Simulation summary

According to PBE+D3(BJ), ReWS4 in Pm, #6 has a volume of 17.1 Å3/atom.

According to PBE+D3(BJ), matlockite-type CaHBr has a volume of 19.0 Å3/atom. In experiments on it, the volume is 19.62 Å³/atom (diffraction).

At the PBE level, Li2MnCoAs2 in P-4m2, #115 (remark: doubtful) shows a volume of 15.0 Å3/atom.

According to PBEsol, TiSn3S4Te2Se2 in C2/m, #12 has a volume of 25.4 Å3/atom.